Calculated properties

SevenNet-l3i5 (machine-learned potential) run on TiAl2Si [I4/mmm] (remark: without LO-TO splitting) finished: highest-frequency Γ mode without LO–TO splitting = 345 1/cm
HSE06 run on SnCdNaK [F-43m] (remark: doubtful: it includes the strain energy of another functional's geometry) finished: ΔHf = -0.14 eV/atom
AM05 run on ordered Cd0.2Zn0.8S0.2Se0.8 [R3m] finished: average volume per atom = 23.6 Å³ per atom
r2SCAN+rVV10 run on InCuNi [Imma] finished: near-Fermi-level density of states (DOS, window half-width ≈ 0.2 eV) = 0.400 states/eV per atom
MS0 run on VNO [I41md] finished: average volume per atom = 10.9 Å³ per atom
AM05 run on ilmenite-type MgGeO3 [R-3] finished: average volume per atom = 9.8 Å³ per atom; vs observed: volume 9.67 Å³/atom (diffraction)
r²SCAN run on Sr6S5Te [C2/m] finished: ΔHf = -2.38 eV/atom
r²SCAN run on Au3Zr2Ag [P4/mmm] finished: average volume per atom = 19.0 Å³ per atom
HSE06 run on AlGa2Ni3 [P-3m1] finished: average volume per atom = 11.9 Å³ per atom
MS0 run on AgRb3Br2 [I4/mmm] finished: theoretical band-gap energy = 2.10 eV
EV93 run on MgCaSrSe3 [C2/c] finished: hole eff. mass (directional harmonic avg.) = 0.480 m₀
PET-OMat-S (machine-learned potential) run on ordered In0.25Al0.75P0.75As0.25 [P3m1], cell parameters taken from InAl3P3Sb finished: min. optical phonon freq. at Γ (imag. as negative) = 59.14 1/cm
rev-vdW-DF2 run on PtTe [R-3m] (remark: without LO-TO splitting) finished: highest-frequency Γ mode without LO–TO splitting = 171 1/cm; vs observed: PtTe (R-3m): highest zone-centre phonon 185.1 cm⁻¹ (film, Raman)
PBEsol run on Zn3Ti4 [P6/mmm] finished: average volume per atom = 15.0 Å³ per atom
rigid-ion Morse (force field) run on Sr2Si3GeO10 [P-1] finished: min. optical phonon freq. at Γ (imag. as negative) = 68.85 1/cm
PBEsol+DMFT run on Z-phase CrTaN [P4/nmm], (100)-plane biaxial strain: -0.5% finished: theoretical band-gap energy = 0.00 eV